First-principles data

## ScVNO (P4/mmm)
DFT (r2SCAN) results
volume per atom: 10.5 Å^3/atom

## Ca3Ti2O7 (Imm2)
rigid-ion Morse (force field) results
remark: doubtful
volume per atom: 12.0 Å^3/atom

## Cu4Se3 (I41/amd)
DFT (PBEsol) results
R at 589 nm: 29.77 %
refractive index n (λ = 589 nm): 2.222
extinction coefficient at 589 nm: 1.508
refractive index n (λ = 193 nm): 1.697
extinction coefficient at 193 nm: 1.515

## MgCdZnHgS4 (Pmm2)
PBEsol+D3(BJ) results
computed energy band gap: 1.31 eV

## SrCaLa2Ag2S6 (Pm)
MACE-MPA-0 (machine-learned potential) results
softest optical mode frequency at q = 0 (negative if unstable): 52.40 cm-1

## LaInH6 (R-3m), at the lattice parameters of LaRhH6
r2SCAN+rVV10 results
computed energy band gap: 0.00 eV

## In3BN2Sb2 (Pm)
DFT-LDA results
density of states N(E) averaged over approximately E_F ± 0.2 eV: 0.174 states/eV per atom

## TiTa2Ge6 (C222), +2.4% uniaxial deformation along [001]
DFT (PBEsol) results
volume per atom: 15.9 Å^3/atom

## Rh2Pt7 (Fmmm)
OFR2 results
density of states N(E) averaged over approximately E_F ± 0.2 eV: 1.885 states/eV per atom

## CoPd3 (R-3m)
PET-OMat-S (machine-learned potential) results
volume per atom: 14.4 Å^3/atom

## LiBa2AgAs2 (P-6m2)
PET-OMAD-S (machine-learned potential) results
enthalpy of formation: -0.88 eV atom⁻¹

## Ta4V3CrFe4 (P2/m)
DFT (PBEsol) results
softest optical mode frequency at q = 0 (negative if unstable): 84.32 cm-1

## InGaAs2 (P3m1)
DFT-LDA results
volume per atom: 24.7 Å^3/atom

## bismuth monotelluride (BiTe) (Fm-3m)
optB86b-vdW results
remark: doubtful: it includes the strain energy of another functional's geometry
enthalpy of formation: -0.08 eV atom⁻¹
experimental value: BiTe (P-3m1): formation enthalpy -34 kJ/mol (298 K, EMF of concentration cells)

## Pd6AgAl2 (Fmmm)
DFT (PBEsol) results
softest optical mode frequency at q = 0 (negative if unstable): 71.25 cm-1

## lanthanum hexaboride (LaB6) (Pm-3m)
DFT (PBEsol) results
volume per atom: 10.1 Å^3/atom
experimental value: volume 10.26 Å³/atom (diffraction)

## BiMoN3 (Ama2)
hybrid DFT (HSE06) results
m_e*: 0.43 m0

## AgCu2SbSe4 (I-42m)
hybrid DFT (HSE06) results
enthalpy of formation: -0.26 eV atom⁻¹

## Zr7W6O30 (P3), at the lattice parameters of Ti7W6O30
vdW-DF3-opt1 results
density of states N(E) averaged over approximately E_F ± 0.4 eV: 0.268 states/eV per atom

## TiSeO5 (C2/c)
DFT (PBEsol) results
m_e*: 0.65 m0

## FeSi (Pm-3m), -1% uniaxial strain along [001]
DFT (r2SCAN) results
remark: doubtful
average band velocity magnitude at E_F: 1.505 10⁵ m/s

## Sr2Co2GeSi (P4mm), at the lattice parameters of Sr2Rh2GeSi
vdW-DF2 results
R at 589 nm: 35.59 %
refractive index n (λ = 589 nm): 2.395
extinction coefficient at 589 nm: 1.829
refractive index n (λ = 193 nm): 1.349
extinction coefficient at 193 nm: 1.755

## MoWPt4Si6 (Pm), -1% equibiaxial strain in (001)
DFT (r2SCAN) results
volume per atom: 14.6 Å^3/atom

## α-carbon tetrafluoride, at 0.5 GPa
HSE06+D3 results
lattice parameter a: 8.378 Å
lattice parameter b: 4.208 Å
c lattice constant: 8.188 Å
crystal density: 2.321 g/cc
average nearest-neighbor distance: 1.325 Å
minimum first-shell distance around F: 1.325 Å
experimental value: CF4 (C2/c): a = 8.435, b = 4.32, c = 8.48 Å (diffraction, on the paper's own axes)